First-principles data

[r²SCAN+rVV10] CsAu3SnSi2Te6 (P3), (11-20) surface (remark: perhaps lowered by a distortion): surface energy = 0.26 J m-2
[phonons alone in r²SCAN, at 300 K] As1 Ni2 Se1 (P-6m2, #187), spin-orbit: if heavy: intrinsic (phonon-limited) resistivity ρ at 300 K = 25.12 μΩ·cm, electronic mean free path ℓ at T = 300 K from r²SCAN, with any spin–orbit coupling correction included = 4.4 nm
[r²SCAN+rVV10] calcium mercury oxide CaHgO2 (C2/m, #12): elastic shear modulus = 21 GPa, modulus of elasticity in tension = 55 GPa
[r²SCAN+U] La2Ti2O7 (P21), temperature: 300: c-axis lattice thermal conductivity at 300 K from the Boltzmann transport equation with r2SCAN+U = 1.23 W/(m K)
[r²SCAN+rVV10] KGaAl2SnP4 (P3m1), (10-17) surface (remark: may be polar): surface energy = 0.91 J m-2
[G0W0@r²SCAN] YZrN2 (R-3m): inelastic lifetime τ of 2 eV electrons in the G0W0 approximation = 6.1 fs, G0W0 electron inelastic mean free path at 2 eV = 4.4 nm, G0W0 electron inelastic mean free path at 5 eV = 1.3 nm, τ_h at 2 eV (G₀W₀) = 5.5 fs, G0W0 hole inelastic mean free path at 2 eV = 3.9 nm
[r2SCAN meta-GGA] Ag2 Cu1 P1 Se3 Te1(001) surface (Pmn2_1, #31) (remark: may be polar): surface energy = 0.23 J m-2
[r²SCAN+rVV10] SnWO4 (tin(II) tungstate) (C2/c, #15): computed energy band gap = 2.43 eV [observed: SnWO4 (β (cubic), P213): band gap 2.7 eV (direct, approximate)]
[derived from displacements and Berry phases for the dielectric response (r²SCAN+U)] Fe2TiO5 (P-1): average polar-mode frequency ⟨ω⟩ = 209 cm^-1
[r2SCAN meta-GGA] sodium cadmium phosphide Na4CdP2 (Cc, #9): computed energy band gap = 0.99 eV
[r²SCANh] Ca2 Ge1 Hg2 O12 Ti3 (P2_1/c, #14): total magnetic moment per atom = 0.00 μ_B/atom
[r2SCAN meta-GGA] potassium calcium nitride KCa3N12 (P6/mmm, #191): density = 2.53 g/cc, energy relative to competing phases = 14 meV/atom, E_coh = 4.44 eV/atom, density of states at the Fermi energy = 0.48 per eV per atom
[r²SCAN+U] cesium cadmium cobalt oxide Cs2CdCoO4 (I-4, #82): largest atom-resolved magnetic moment = 2.99 μ_B, magnetization = 0.00 T, energetic preference for ferromagnetism over the lowest-lying alternative ordering = -24 meV per magnetic atom
[HSE06+D3] PF3 (phosphorus(III) fluoride) (P6_3mc, #186): atomic volume = 19.0 Å³ per atom
[r2SCAN meta-GGA] Sr-Pd-Au compound SrPd2Au4 (I4/mmm, #139): elastic shear modulus = 34 GPa, modulus of elasticity in tension = 92 GPa
[r2SCAN meta-GGA] PdAs (P63/mmc): atomic volume = 17.4 Å³ per atom
[HSE06 hybrid DFT] Na2Si2O5 (disodium disilicate) (P2_1/c, #14): computed direct gap E_g^dir = 6.38 eV
[r2SCAN meta-GGA] lutetium aluminum garnet (Lu3Al5O12): heat of formation = -3.56 eV/atom
[r2SCAN meta-GGA] strontium titanium vanadium oxide Sr3TiV2O9 (P-3m1, #164), (01-12) slab: workfunction = 3.30 eV
[GGA-PBEsol] Mg2PtAuSnSb (R3m): density = 8.84 g/cc, energy relative to competing phases = 2 meV/atom, density of states at the Fermi energy = 0.40 per eV per atom
[r²SCAN with the gap of HSE06, with independent particles] beta-zinc molybdenum oxide: maximum principal index of refraction at λ = 450 nm = 2.68
[r2SCAN meta-GGA] gallium titanium oxide Ga2Ti6O13 (C2/m, #12): heat of formation = -2.90 eV/atom
[Boltzmann equation in the hybrid HSE06] SnS2 (stannic sulfide) (Fd-3m, #227), temperature: 300: average lattice thermal conductivity at 300 K (HSE06) = 6.4 W/(m K), smallest eigenvalue of κ_lat (HSE06, phonon BTE, T = 300 K) = 6.41 W/(m K), lattice thermal conductivity anisotropy ratio κ_max/κ_min at 300 K (BTE, HSE06) = 1.00, HSE06-BTE average phonon linewidth normalized by frequency at 300 K = 2.10 %, relative weight of the Wigner coherence term in κ_lat at 300 K (BTE with the HSE06 hybrid functional) = 5.02 % [observed: SnS2 (P-3m1): thermal conductivity 3.45 W/(m K) (nanostructure, 16 nm, in the basal plane, 295 K, microfabricated thermoelectric measurement platform)]
[r²SCAN+rVV10] SbOF2 (P-1), (211) surface: surface energy = 0.04 J m-2
[r2SCAN meta-GGA] gallium rhodium oxide GaRh3O6 (Pc, #7): total magnetic moment per atom = 0.00 μ_B/atom
[HSE06 hybrid DFT] MgZrO3 (magnesium zirconium trioxide) (R3c, #161): computed energy band gap = 6.46 eV
[r2SCAN meta-GGA] Ni5 Si1 Te2 (I4/mmm, #139): r2SCAN resistivity of a square wire of width 8 nm at 300 K = 32.1 μΩ·cm
[r²SCAN+D4] I4 Te3 Zn2 (P-3m1, #164): atomic volume = 33.5 Å³ per atom
[r2SCAN meta-GGA] Li2MgGa (P4/nmm), (111) surface: workfunction = 3.41 eV
[r²SCANh] Hg2 K2 Sb2 Se1 Te5 (Pmn2_1, #31): heat of formation = -0.52 eV/atom
[r²SCAN+rVV10] As1 Cu1 Li1 P3 (Pc, #7): atomic volume = 17.4 Å³ per atom
[r²SCAN+rVV10] copper selenide Cu3Se4 (Amm2, #38): atomic volume = 20.2 Å³ per atom